First-principles data

r2SCAN+D4 run on orthorhombic C2N4Ti (space group Pbcn) finished: V/N = 13.6 A^3/atom
r²SCAN run on rhombohedral AlCLi (space group R-3m) finished: ρ = 2.47 g/cm³, energy relative to competing phases = 6 meV per atom, cohesive energy = 4.49 eV/atom
PBEsol, for the best-conducting or the mean polarisation run on HfRe (space group Pm-3m), wavelength: 800, thickness: 10 finished: lowest plasmon energy for the most conductive or the average polarisation = 15.23 eV
r2SCAN, averaged at 300 K run on tetragonal LiORb (space group P4/nmm) finished: mean hole effective mass mh* = 3.33 m0
r²SCAN run on Li2CS3 (space group C2/c) finished: ρ = 1.72 g/cm³, energy relative to competing phases = 171 meV per atom, cohesive energy = 3.86 eV/atom
r²SCAN run on orthorhombic CsMoNbO6 (space group Ima2) finished: V/N = 15.8 A^3/atom
HSE06 run on rhombohedral C2Na2O6Zn (space group R-3) finished: calculated minimum direct band gap = 6.37 eV
GGA-PBE run on rhombohedral In4MgPt4 (space group R-3m) finished: V/N = 19.2 A^3/atom
GGA-PBEsol run on tetragonal BaP2Sn2Sr (space group P4mm) finished: logarithmic average phonon frequency ω_log = 8.1 meV, intrinsic London penetration depth = 63 nm, clean-limit coherence length = 625 nm, relative width of the superconducting gap distribution on the Fermi surface = 79 %, λ × mean-squared phonon energy = 76 meV²
an optimally tuned hybrid with spin-orbit coupling run on cubic K2O3Pb2 (space group I213) finished: calculated band gap = 2.10 eV
r2SCAN+rVV10 run on triclinic I2NbO (space group P-1) (remark: without LO-TO splitting) finished: highest Γ-point phonon frequency = 438 1/cm [expt.: I2NbO (C2): highest zone-centre phonon = 612 cm⁻¹ (Raman)]
r2SCAN with independent particles and HSE06's gap, at 589 nm run on monoclinic BaO3Te (space group P21/m) finished: optical birefringence at λ = 589 nm (provided ħω is below the direct bandgap) = 0.170, sub-direct-gap refractive index n(589 nm) = 1.99
r²SCAN run on hexagonal H6Li2Ti (space group P-62m) finished: formation enthalpy = -0.40 eV/atom
vdW-DF3-opt2 run on orthorhombic Be3C5Th4 (space group Pmm2) finished: magnetic moment = 0.00 μB per atom
r2SCAN+rVV10 run on triclinic Br6Hg2Sn (space group P-1) (remark: without LO-TO splitting) finished: highest Γ-point phonon frequency = 223 1/cm
r²SCAN run on hexagonal BeCu4Li (space group P-6m2) finished: formation enthalpy = 0.07 eV/atom
r²SCAN run on hexagonal K2O (space group P-62m) finished: formation enthalpy = -1.12 eV/atom [expt.: K2O (cubic, Fm-3m): formation enthalpy = -363 kJ/mol, or -1.25 eV/atom]
r2SCAN+rVV10 run on LiBiSb2 (space group Cmmm) finished: magnetic moment = 0.00 μB per atom
a learned potential, harmonic, on a structure that the potential relaxed and DFT didn't run on triclinic HLiO4W (space group P-1) finished: frequency of the softest zone-centre optic mode with a machine-learning interatomic potential (negative when imaginary) = 86 1/cm, MLIP highest zone-center phonon frequency without the non-analytical correction = 3403 1/cm, lowest cell-doubling zone-boundary phonon frequency (MLIP, imaginary modes shown as negative) = 24 1/cm, largest imaginary phonon frequency from a machine-learning potential (given as negative, 0 if none) = -23 1/cm, highest phonon frequency from a machine-learned interatomic potential = 3507 1/cm
r²SCAN run on Li2Rh3Ge (space group R-3m) (remark: the magnetic order is undecided) finished: maximum on-site magnetic moment = 0.31 μ_B, magnetization = 0.00 T, magnitude of the spin polarization at the Fermi level = 0.0 %, FM stabilisation energy against the most favourable competing order = -3 meV per magnetic atom
r2SCAN+D4 run on rhombohedral Br6ScY (space group R3) finished: V/N = 32.9 A^3/atom
r2SCAN+rVV10 run on triclinic Ge2HSi (space group P1) finished: calculated band gap = 0.72 eV
r²SCAN run on InSiTe3 (space group P-31m) finished: electronic dielectric constant = 11.02
GGA-PBEsol run on NdPtSb (space group P63mc) (remark: 4f moments left out) finished: magnetic moment = 0.00 μB per atom
r²SCAN run on monoclinic Ho2MgO6Ti (space group P21) (remark: 4f moments left out) finished: magnetic moment = 0.00 μB per atom
optB86b-vdW run on orthorhombic Na2OSnTe (space group Immm) finished: V/N = 24.9 A^3/atom
HSE06 run on tetragonal AlRbTe2 (space group I-42d) finished: calculated band gap = 2.92 eV
time-dependent LDA run on V2MoRh9 (space group R3m) finished: main EELS peak energy (TDDFT) = 29.6 eV
GGA-PBE run on rock-salt CNb finished: V/N = 11.3 A^3/atom [expt.: volume = 11.16 Å³/atom (diffraction)]
GGA-PBEsol run on orthorhombic CuS (space group Amm2) finished: resistivity of a square wire of width 8 nm at 300 K = 35.3 μΩ·cm
r²SCAN run on HfTe (space group P-6m2) finished: V/N = 23.4 A^3/atom
r²SCAN run on cubic InRh2Sc (space group Fm-3m) finished: formation enthalpy = -0.93 eV/atom